## trigonal Au₇MgK₄ [P3̄m1, no. 164]
r2SCAN results
K_0: 52 GPa

## tetragonal BiSc₂O [P4/nmm, no. 129]
r2SCAN results
K_0: 94 GPa

## tetragonal Hg₇TiMg₈ [P4mm, no. 99]
r2SCAN results
K_0: 57 GPa

## monoclinic disodium trisilicate [C2/c, no. 15]
r2SCAN results
K_0: 112 GPa

## tetragonal CdAgSr₂BaS₃F₃ [P4̄m2, no. 115]
r2SCAN results
K_0: 60 GPa

## Hg2ZnSe3 [Cc]
r²SCAN+rVV10 results
K_0: 58 GPa

## epsilon-SnCu₃ [Pmmn, no. 59]
r2SCAN results
K_0: 125 GPa
experiment: bulk modulus = 113.8 GPa (ultrasonic pulse-echo)

## tetragonal Nb₃Ru₂O₁₀ [P4₂/mnm, no. 136]
r2SCAN results
K_0: 255 GPa